## SnGe₉Si₆ (F4̄3m, No. 216)
DFT (r2SCAN) results
shear modulus: 58 GPa
Young's modulus: 139 GPa

## chalcopyrite AgGaS₂ (I4̄2d, No. 122)
r2SCAN+rVV10 results
shear modulus: 18 GPa
Young's modulus: 50 GPa
expt.: shear modulus = 19 GPa, Young's modulus = 52 GPa

## Ti₂₄Nb₂O₅₃ (C2, No. 5)
r2SCAN+U results
shear modulus: 59 GPa
Young's modulus: 160 GPa

## LiGdGe30Te24Se8 (Cm)
r2SCAN+rVV10 results
shear modulus: 25 GPa
Young's modulus: 62 GPa

## 1T-PtTe₂
r2SCAN+D4 results
shear modulus: 34 GPa
Young's modulus: 84 GPa

## SrRu₂P₂ (I4/mmm, No. 139)
DFT (r2SCAN) results
shear modulus: 54 GPa
Young's modulus: 138 GPa

## KCuGeS₃ (P222₁, No. 17)
DFT (r2SCAN) results
shear modulus: 26 GPa
Young's modulus: 67 GPa

## CsTa₈Te₁₂ (P1̄, No. 2)
r2SCAN+rVV10 results
shear modulus: 12 GPa
Young's modulus: 31 GPa

## Cs₂SnS₃ (C2/m, No. 12)
r2SCAN+rVV10 results
shear modulus: 6 GPa
Young's modulus: 15 GPa

## CrSiTeO8 (C2221)
DFT (r2SCAN) results
shear modulus: 18 GPa
Young's modulus: 44 GPa

## InNbO₃ (P2₁/c, No. 14)
r2SCAN+rVV10 results
shear modulus: 42 GPa
Young's modulus: 104 GPa

## ζ-Nb₂O₅
r2SCAN+rVV10 results
shear modulus: 65 GPa
Young's modulus: 166 GPa
expt.: Nb2O5 (P2/m): shear modulus = 58.5 GPa (polycrystal, 295 K, sonic resonance); Nb2O5 (phase not stated): Young's modulus = 180 GPa (298 K)

## YIr(CN)₄ (I4/m, No. 87)
DFT (r2SCAN) results
shear modulus: 18 GPa
Young's modulus: 38 GPa

## Ti4W6O25 (I-4)
r2SCAN+U results
shear modulus: 78 GPa
Young's modulus: 203 GPa

## La3As2Se (Immm)
DFT-PBEsol results
shear modulus: 42 GPa
Young's modulus: 106 GPa

## BiSbSiO₆ (P312, No. 149)
DFT (r2SCAN) results
shear modulus: 81 GPa
Young's modulus: 210 GPa

## V₃Cu₄ (I4/mmm, No. 139)
DFT (r2SCAN) results
shear modulus: 66 GPa
Young's modulus: 173 GPa

## Ni₁₃FeO₁₄ (P1̄, No. 2)
r2SCAN+U results
shear modulus: 102 GPa
Young's modulus: 264 GPa

## Zn₂Ti₃O₈ (P6₃mc, No. 186)
r2SCAN+rVV10 results
shear modulus: 57 GPa
Young's modulus: 154 GPa

## Cu₃TiTa₃O₁₁ (R3̄c, No. 167)
r2SCAN+U results
shear modulus: 48 GPa
Young's modulus: 134 GPa

## NbAl (Cmmm, No. 65)
DFT (r2SCAN) results
shear modulus: 75 GPa
Young's modulus: 194 GPa

## TlBr2Cl (Pnna)
r2SCAN+rVV10 results
shear modulus: 8 GPa
Young's modulus: 21 GPa

## ZrTa2B4Bi2 (Immm)
DFT (r2SCAN) results
shear modulus: 41 GPa
Young's modulus: 103 GPa

## hexagonal Mn₅Si₃ (P6₃/mcm, No. 193)
DFT (r2SCAN) results
shear modulus: 89 GPa
Young's modulus: 222 GPa